Calculated properties

Calculations on normal spinel Mg2SnO4 in No. 227 with PBEsol yield an E_form of -2.31 eV atom⁻¹.

Calculations on NaScPd2 in No. 123 with PBE (remark: without LO-TO splitting) yield a maximum zone-center phonon frequency (no LO-TO splitting) of 229 1/cm.

Calculations on a N-on-O substitution in MgO in No. 139 (biaxial ε∥ = +0.8% on (001), doping level 1/27) with PBE yield a net spin magnetic moment per cell of 1 μ_B and a max. atomic spin moment ms of 0.534 μ_B.

Measurements on PbO (Pbcm) find a volume of 19.22 Å³/atom (diffraction). With MACE-MPA-0+D3(BJ) (machine-learned potential), we obtain for β-PbO a volume per atom of 19.4 A^3/atom.

With AM05, we obtain for a neutral B interstitial defect in Be5Zr in No. 191 (supercell of 54 atoms) a DOS within ~0.4 eV of EF of 0.265 states/eV per atom.

Calculations on Sr7CaIn2Bi2 in No. 42 with r²SCAN yield an average distance from Sr to its 12 nearest neighbors of 3.925 angstrom.

Calculations on a two-dimensional (2D) nanosheet of WMoO4 with PBEsol yield an E_form of -2.02 eV atom⁻¹.

With r²SCAN, we obtain for a neutral Al vacancy in w-AlN (supercell of 48 atoms) a mean radial shift ⟨Δr⟩ of the defect's first neighbours (negative if inward) of 0.189 angstrom and a maximum displacement of a host atom from its unrelaxed position of 0.190 angstrom.

Calculations on the (010) facet of Ga3AlN3P in No. 8 (thickness t = 5.0 Å) with r²SCAN yield an ionization energy of 5.53 eV.

With LDA, we obtain for Al3AsSb2 in Imm2 an effective mass of electrons of 0.35 m_e.

With vdW-DF2, we obtain for the (11-20) surface of Ga2AsSb in P3m1 (8.4 Å film) (remark: doubtful: it includes the strain energy of another functional's geometry) a surface energy γ of 0.33 J/m2.

Calculations on a neutral S vacancy (next to 3 Cd and 1 Mg) in MgCd2ZnS4 in No. 6 (supercell of 32 atoms) with HSE06@PBE yield a computed width of the largest electronic gap close to EF of 2.906 eV and a computed energy of the lowest unoccupied state relative to the highest occupied state of 2.906 eV.